compound, space group, system, experiment, theory, remark, result
palladium diselenide (PdSe2), "Pa-3, no. 205", "neutral V_Se, 24-site supercell", -, PBEsol, -, average outward displacement of the defect's nearest neighbors -0.004 angstrom; maximum atomic displacement in the host lattice 0.210 angstrom
Mo2Se3Te, "P3m1, no. 156", "neutral Te_Se (site 3 of 3), 24-site supercell", "Mo2Se3Te (alloy, P63/mmc): optical gap = 1.42 eV (1 layer, photoluminescence peak)", PBE0, -, theoretical largest energy gap near the Fermi level 1.633 eV; theoretical E_gap (HOMO-LUMO) 1.633 eV
SnGeO4, P-421m, "(100) surface, 6.9 Å film", -, PBE, doubtful: it includes the strain energy of another functional's geometry, surface energy per unit area 0.88 J m-2
intermetallic Ni3AgZn4, "Cmmm, no. 65", -, -, MACE-MPA-0 (machine-learned potential), -, bulk modulus K 120 GPa
tungsten molybdenum silicide W2MoSi6, "C222, no. 21", "(001) facet, slab thickness = 13.2 Å", -, PBE, doubtful: it includes the strain energy of another functional's geometry, surface energy per unit area 1.98 J m-2
Pb3SSeTe, I4mm, -, -, HSE06@PBE, -, "theoretical direct gap Eg,dir 0.499 eV"
Sr2CN2Cl2, C2/m, "(100) surface, 4.8 Å film", -, revPBE, -, valence band maximum below the vacuum level 5.10 eV
scandium gallium aluminum nitride ScGa3Al2N6, "P3m1, no. 156", -, -, PW91, doubtful: it includes the strain energy of another functional's geometry, ΔEf -0.92 eV per atom
Sr2ZnN2, I4/mmm, -, -, PBEsol, doubtful, average high-frequency dielectric constant 6.459; mean long-wavelength refractive index 2.542
Ta3NbS7Se, "P3m1, no. 156", "neutral V_S (site 7 of 7), 36-site supercell", -, PBE+D3(BJ), -, average outward displacement of the defect's nearest neighbors 0.213 angstrom; maximum atomic displacement in the host lattice 0.493 angstrom
tin rhenium tungsten sulfide Sn2ReWS8, -, 2D sheet, -, PBE, -, DOS within ~0.4 eV of EF 0.276 states/eV per atom
In2GaSbAs2, P3m1, "(11-20) surface, 4.4 Å film", -, PBE+D3(BJ), -, valence band maximum below the vacuum level 5.00 eV
(10-11)-oriented intermetallic Ni2Cu3 surface, "R-3m, no. 166", slab thickness = 8.7 Å, -, MEAM (force field), -, surface energy per unit area 1.58 J m-2
(110)-oriented beta-carborundum surface, -, "film thickness: 7.7 Å, termination: H", -, PBE+D3(BJ), -, electron affinity (EA) 2.86 eV
intermetallic Pt5Au3, "I4/mmm, no. 139", "Pd_Au (next to 4 Au and 8 Pt), 1 of 12 replaced", -, PBE, -, DOS within ~0.4 eV of EF 0.981 states/eV per atom
gallium aluminum nitride GaAl3N4, "P3m1, no. 156", "neutral V_Al (site 1 of 3), vs. pure elements, 32 atoms/cell", -, PET-OMat-S (machine-learned potential), -, formation enthalpy 8.87 eV
CaZn2Cu3, Cmmm, -, -, PBEsol, doubtful, "E_mix (ref. CaZn5 and CaCu5, both P6/mmm) -30.76 meV per atom"
CuAu-ordered GaAlN2, -, "neutral V_N, vs. pure elements, 32 atoms/cell", -, LAK, doubtful: it includes the strain energy of another functional's geometry, formation enthalpy 5.32 eV
magnesium metagermanate (MgGeO3), "C2/m, no. 12", "(100) facet, slab thickness = 5.3 Å", -, SevenNet-l3i5+D3(BJ) (machine-learned potential), -, surface energy per unit area 0.96 J m-2
indium gallium sulfide InGaS2, "P63mc, no. 186", "2D sheet, 4-layer-thick film", -, r2SCAN+D4, -, cleavage energy 0.25 J m-2
HfZrCN, "P4/mmm, no. 123", -, -, PBE, -, DOS within ~0.2 eV of EF 0.237 states/eV per atom; average Fermi velocity 8.398 10⁵ m/s; Hill-averaged shear modulus GH 182.1 GPa; Young's modulus (Voigt–Reuss–Hill average) 438.0 GPa; C11 480.7 GPa; C12 146.1 GPa
SiGe, "Pmma, no. 51", -, "Si0.5Ge0.5 (alloy, amorphous): optical gap = 1.43 eV (film, hydrogenated a-Si,Ge:H, about 50 at.% Ge, magnetron sputtered, Tauc plot)", optB86b-vdW, -, theoretical Eg 0.24 eV
(110)-oriented zinc blende indium mononitride surface, -, slab thickness = 7.1 Å, -, PBE, -, average nearest-neighbor distance ⟨dNN⟩ 2.131 angstrom; film thickness measured between the outermost atomic centers 5.463 angstrom; shortest interatomic distance 2.089 angstrom
rutile ruthenia, -, "neutral V_Ru, 24-site supercell", -, PBE, -, average outward displacement of the defect's nearest neighbors 0.195 angstrom; maximum atomic displacement in the host lattice 0.235 angstrom